Within r2SCAN meta-GGA, Sr15B4N14 [P4, no. 75] is found to have a mean atomic volume of 18.6 Å³ per atom.
Within r2SCAN meta-GGA, CuI [Pnma, no. 62] is found to have a mean atomic volume of 26.9 Å³ per atom. When CuI (F-43m) is measured, the volume is 29.08 Å³/atom (diffraction).
Within r2SCAN+rVV10, GaIn10GdGe6Te36 [P1, no. 1] is found to have a mean atomic volume of 37.5 Å³ per atom.
BaMgPF [P4/nmm] was studied in r2SCAN meta-GGA, where its mean atomic volume equals 22.2 Å³ per atom.
Within r2SCAN meta-GGA, Ni4GeAs [Pnma, no. 62] is found to have a mean atomic volume of 11.9 Å³ per atom.
Within r2SCAN+rVV10, Ag2MgSiO4 [Pc] is found to have a mean atomic volume of 12.8 Å³ per atom.
Within r2SCAN meta-GGA, Cu21IrRh6Mg14 [R-3, no. 148] is found to have a mean atomic volume of 14.4 Å³ per atom.
BHS [R3m, no. 160] was studied in r2SCAN+rVV10, where its mean atomic volume equals 12.8 Å³ per atom.
CsLa7As4Te2Se [I-4m2] was studied in r2SCAN+rVV10, where its mean atomic volume equals 33.2 Å³ per atom.
Al3ReTa2 [P6_3/mmc, no. 194] was studied in r2SCAN meta-GGA, where its mean atomic volume equals 15.6 Å³ per atom.
Hg3CaO2 [C2/m, no. 12] was studied in r2SCAN meta-GGA, where its mean atomic volume equals 19.1 Å³ per atom.
Within r2SCAN meta-GGA, WSc2N4 [Fd-3m, no. 227] is found to have a mean atomic volume of 12.2 Å³ per atom.
Within r2SCAN meta-GGA, W2Zr5Y4C8 [C2/m, no. 12] is found to have a mean atomic volume of 16.4 Å³ per atom.
Ga6AgBr6Cl5 [P1, no. 1] was studied in rev-vdW-DF2, where its mean atomic volume equals 29.2 Å³ per atom.
Within r2SCAN meta-GGA, Co3Mn2Si8 [P4/mmm, no. 123] is found to have a mean atomic volume of 11.8 Å³ per atom.
Na2La2Ti3O10 [I4/mmm] was studied in r2SCAN meta-GGA, where its mean atomic volume equals 12.4 Å³ per atom. Experimentally, it has a volume of 12.36 Å³/atom (diffraction).